Simulation summary

B2 YAu in Pm-3m by r2SCANh => atomic volume 23 A^3/atom; vs experimental value: volume = 22.54 Å³/atom (diffraction)
BaCuO$_{5}$Sm$_{2}$ in Pnma, #62 by r²SCAN => atomic volume 14 A^3/atom; vs experimental value: volume = 14.42 Å³/atom (diffraction)
body-centered cubic vanadium by HSE06+D3 => atomic volume 12 A^3/atom; vs experimental value: volume = 13.85 Å³/atom (diffraction)
Li$_{2}$MoO$_{6}$Te in P2$_{1}$/c, #14 by r2SCAN0 => atomic volume 12 A^3/atom; vs experimental value: volume = 12.17 Å³/atom (293 K, diffraction)
mercurous fluoride in I4/mmm, #139 by B3LYP => atomic volume 21 A^3/atom; vs experimental value: volume = 18.25 Å³/atom (diffraction)
half-Heusler CdLiP by RPBE => atomic volume 20 A^3/atom
kesterite copper zinc germanium sulfide in I$\bar{4}$, #82 by revPBE => atomic volume 20 A^3/atom
orthorhombic palladium disulfide by revTPSS => atomic volume 20 A^3/atom; vs experimental value: volume = 18.99 Å³/atom (diffraction)